First-principles data

We ran r²SCAN on Ba<sub>4</sub>Au<sub>2</sub>Sc<sub>2</sub>HfO<sub>8</sub> (#139) and found that its total magnetic moment per atom is 0.00 Bohr magnetons per atom. We ran r²SCAN on YHfTaB6 (P-6m2) and found that its heat of formation is -0.83 eV per atom. We ran r2SCAN+rVV10 on Ga<sub>7</sub>Te<sub>10</sub> (#155) and found that its heat of formation is -0.39 eV per atom. Experimentally, it has a formation enthalpy of -958 kJ/mol, or -0.584 eV per atom (relying on a tabulated enthalpy of Ga₂Te₃, at 298 K, by the electromotive force method). When Ca<sub>3</sub>Dy<sub>2</sub>O<sub>6</sub> (#12) is calculated with r²SCAN, the volume is 14.9 Å³/atom. When CaNiHf<sub>2</sub>O<sub>7</sub> (#63) is calculated with r2SCAN+rVV10, the total magnetic moment per atom is 0.00 Bohr magnetons per atom. When CaYSi<sub>2</sub>Te<sub>6</sub> (#149) is calculated with r2SCAN+rVV10, the bulk modulus B is 24 GPa. We ran an estimate of Ce³⁺'s light (PBEsol ΔSCF and a learned potential's force constants, scaled to measurement) on Ca<sub>10</sub>Ac<sub>5</sub>P<sub>4</sub>NI<sub>20</sub> (#1) (site: Ac5) and found that its estimated Ce³⁺ 5d→4f emission energy is 2.21 eV. When LiGaMo<sub>4</sub>O<sub>8</sub> (#216) is calculated with r2SCAN+U, the bulk modulus B is 142 GPa. We ran r2SCAN+rVV10 on a Pr<sub>3</sub>NiTe(001) slab (#11) (NM calculation) and found that its γ<sub>surf</sub> is 0.87 J/m2. We ran r²SCAN on a neutral sodium-site vacancy (VNa) in NaBa<sub>12</sub>Ag<sub>6</sub> (#204) and found that its ΔM<sub>tot</sub> per vacancy is 0.14 μB. When ThZnAsN (#129) is calculated with HSE, the theoretical VBM–CBM gap is 0.99 eV. We ran GGA-PBEsol on ZrCuGe (#139) and found that its volume is 15.9 Å³/atom. We ran r²SCAN on Hf<sub>6</sub>Ge<sub>7</sub>Se<sub>7</sub> (#38) and found that its heat of formation is -0.93 eV per atom. When Mn<sub>2</sub>Co<sub>3</sub>Ge (#65) is calculated with r²SCAN, the elastic shear modulus is 106 GPa and the Young's modulus is 266 GPa. We ran r2SCAN+rVV10 on (CS<sub>2</sub>)(S<sub>12</sub>) (#166) and found that its density ρ is 2.01 g/cc, its formation energy ΔE<sub>cp</sub> relative to the most competing phases is 65 meV/atom and its cohesive energy (E<sub>coh</sub>) is 3.32 eV per atom. When Mg16TcAs7N24 (Pm) is calculated with r2SCANh, the highest magnetic moment on any atom is 0.89 μB and the net magnetization is 0.04 T.